Simulation summary

DFT (r2SCAN) run on CaMgC2N4 [P2/m] finished: mean lattice thermal conductivity at 300 K = 10.38 W/(m K), mean lattice thermal conductivity at 300 K with a single isotope of each element = 10.48 W/(m K)
PET-OMat-S (machine-learned potential) run on 4H-ZnS [P63mc], -1.2% uniaxial strain along [11-20] finished: mean lattice thermal conductivity at 300 K = 27.28 W/(m K), lattice thermal conductivity across the c axis at 300 K = 28.41 W/(m K), lattice thermal conductivity along the c axis at 300 K = 25.03 W/(m K), mean lattice thermal conductivity at 300 K with a single isotope of each element = 29.53 W/(m K) [experimental value: unstrained ZnS (wurtzite, P63mc): thermal conductivity = 27 W/(m K) (in the basal plane); unstrained ZnS (zincblende, F-43m): thermal conductivity = 0.264 W/(cm K), or 26.4 W/(m K) (273 K), thermal conductivity = 26.4 W/(m K) (273 K, mineral)]
DFT (PBEsol) run on half-Heusler LuNiSb finished: mean lattice thermal conductivity at 300 K = 12.32 W/(m K), mean lattice thermal conductivity at 300 K with a single isotope of each element = 12.53 W/(m K) [experimental value: thermal conductivity = 5.9 W/(m K) (polycrystal, 300 K, less the electrons' part, laser flash)]
PET-MAD-S 1.6+D3(BJ) (machine-learned potential) run on GeO8Zr3 [I-42m] finished: mean lattice thermal conductivity at 300 K = 4.778 W/(m K), lattice thermal conductivity across the c axis at 300 K = 5.402 W/(m K), lattice thermal conductivity along the c axis at 300 K = 3.530 W/(m K), mean lattice thermal conductivity at 300 K with a single isotope of each element = 4.816 W/(m K)